DFT results

CsAuSe (#63) by vdW-DF-C09 → volume per atom 32.2 Å³/atom; vs experimental value: volume 35.34 Å³/atom (diffraction)
Ti2VPd3Ge3 (Amm2) by DFT-HSE06 (remark: not the ground state; doubtful) → density of states N(E) averaged over approximately EF ± 0.2 eV 0.509 states/eV per atom
AgCd2AlTe4 (I-42m) by r2SCAN+D3(BJ)-ATM → calculated minimum direct energy gap 1.389 eV
TiCd₂ (#191) by DFT-PBEsol → polycrystalline longitudinal sound velocity 4.455 km s⁻¹, polycrystalline shear wave velocity 2.441 km s⁻¹, Debye temperature ΘD from the average sound velocity 304.8 K
Y₃As₂Se (#12) by DFT-r2SCAN → unit cell dimension a 7.095 Å, length of lattice vector b 12.34 Å, unit-cell parameter c 4.102 Å, density 5.616 g/cm3, mean nearest-neighbour distance 2.872 Å, mean bond length at the As site for 6-fold coordination 2.883 Å
Ti3Sn (Pm-3m), -0.5% uniaxial strain along [111] by PET-MAD-S 1.6 (machine-learned potential) → minimum optical phonon frequency ω_min at the Γ point (imaginary modes negative) 171.4 cm^-1
SbAsO₂F₂ (#1) by SevenNet-l3i5+D3(BJ) (machine-learned potential) → volume per atom 16.9 Å³/atom
Ba₂GaSi (#38) by SevenNet-0 (machine-learned potential) (remark: without LO-TO splitting) → highest-frequency Γ mode without LO–TO splitting 186 cm^-1
Sr2HfS4 (I4/mmm), on the lattice of Ba2HfS4 by PBE0 → calculated minimum direct energy gap 2.481 eV
CsFeF₆ (#166) by DFT-PBEsol → incompressibility 14 GPa
ordered WReTe₀.₅S₀.₅Se₃ (#6) by r2SCAN+rVV10 → formation energy -0.36 eV/atom
CaPd₂Sn (#123) by vdW-DF3-opt2 → density of states N(E) averaged over approximately EF ± 0.2 eV 0.373 states/eV per atom, ⟨vF⟩ 6.766 10⁵ m/s